Calculated properties

Rb2HgO2 [I4/mmm], (110) surface, 5.8 Å film
functional: GGA-PBEsol
computed energy band gap: 2.20 eV

VGaO4 [C2/m, monoclinic]
functional: optB88-vdW
computed energy band gap: 2.49 eV

Ga2Y2Mg [P4/mbm, tetragonal]
functional: HISS+SOC
computed energy band gap: 0.00 eV

CdC4N2H4Cl2 [C2/m, monoclinic], (100) face, thickness t = 17.3 Å
functional: HSE06 hybrid DFT
computed energy band gap: 3.86 eV

Rh4Co3FeAs8 [Cm, monoclinic]
functional: GGA-PBEsol
computed energy band gap: 0.00 eV

Ga6FeY2, (111) thin film, thickness t ≈ 15 Å (ordered-cell indices), Zn substitution at the outermost Ga sites
functional: HSE06 hybrid DFT
computed energy band gap: 0.00 eV

ordered Ga0.5In0.5As0.75Sb0.25 [Cmm2, orthorhombic]
functional: GGA-PBEsol
computed energy band gap: 0.00 eV

ordered Ag2Si0.5Ge0.5Te3 [Cm, monoclinic]
functional: HSE06 hybrid DFT
computed energy band gap: 0.99 eV

Fe3Co3Ni [I4mm], (110) surface, 3.5 Å film
functional: GGA-PBEsol
computed energy band gap: 0.00 eV

TaW3N4 [P-6m2]
functional: HSE06 hybrid DFT
computed energy band gap: 0.00 eV

InZr5 [Cmmm, orthorhombic]
functional: HSE12s
computed energy band gap: 0.00 eV

ZnPtRhTi [I-4m2, tetragonal]
functional: vdW-DF2
computed energy band gap: 0.00 eV

Mg2LaAu4Zn [R-3m]
functional: HSEsol
computed energy band gap: 0.00 eV

Al8PtNiCo4Ru2 [I4/mmm, tetragonal]
functional: HSE06 hybrid DFT
computed energy band gap: 0.00 eV

ordered SrAuP0.5As0.5 [P-6m2, hexagonal], (11-20) face, thickness t = 11.0 Å
functional: sX-LDA
computed energy band gap: 0.23 eV

In2Al2BP5 [Cm]
functional: r2SCAN meta-GGA
computed energy band gap: 0.94 eV

VNbTa3 [C2/m, monoclinic], (010) face, thickness t = 9.1 Å
functional: HSE06 hybrid DFT
computed energy band gap: 0.00 eV

Ga2S2Te [Cc, monoclinic], (010) face, thickness t = 10.4 Å
functional: HSEsol
computed energy band gap: 1.70 eV

ordered In0.6Al0.4P [Cm, monoclinic]
functional: HSE06 hybrid DFT
computed energy band gap: 2.07 eV
expt.: In0.6Al0.4P (alloy, P63mc): band gap = 2.23 eV (nanostructure, 300 K, photoluminescence)

PdIr2Fe [R3m, rhombohedral]
functional: HSE06 hybrid DFT
computed energy band gap: 0.00 eV

ordered Mg0.75Zn0.25S0.5Se0.5 [Pm, monoclinic]
functional: GW (G0W0@r2SCAN)
computed energy band gap: 4.14 eV

NiIrScY [F-43m, cubic]
functional: r2SCAN meta-GGA
computed energy band gap: 0.00 eV

AuBi [Fddd], (001) surface, 11.6 Å film
functional: GGA-PBEsol
computed energy band gap: 0.00 eV

ordered Sr2.5Ca0.5Zn2 [P4/mmm, tetragonal], (110) face, thickness t = 10.9 Å
functional: MS-PBEl
computed energy band gap: 0.00 eV

HfSc2B6 [P6/mmm, hexagonal]
functional: r2SCAN+SOC
computed energy band gap: 0.00 eV

CoTeO3 [Pnma, orthorhombic]
functional: HSE06 hybrid DFT
remark: not the ground state
computed energy band gap: 3.72 eV

ordered NaCl0.8Br0.2 [C2/m, monoclinic], (010) face, thickness t = 8.0 Å
functional: HSE06 hybrid DFT
computed energy band gap: 5.28 eV

Ti2WB2 [P4/mbm], (100) surface, 12.0 Å film
functional: r2SCAN meta-GGA
computed energy band gap: 0.00 eV

Zn2TiMg, (110) thin film, around 9 angstroms thick, outermost magnesium swapped out for cadmium
functional: HSE06 hybrid DFT
computed energy band gap: 0.00 eV

Sn5AuSb4 [I4/mmm, tetragonal], (100) face, thickness t = 8.5 Å
functional: HISS
computed energy band gap: 0.00 eV

Mo2TiS5Se [Cm, monoclinic], 2D sheet, 1L
functional: EV93
computed energy band gap: 0.20 eV

PdV [Pnma, orthorhombic], (110) face, thickness t = 7.9 Å
functional: HSE06 hybrid DFT
computed energy band gap: 0.00 eV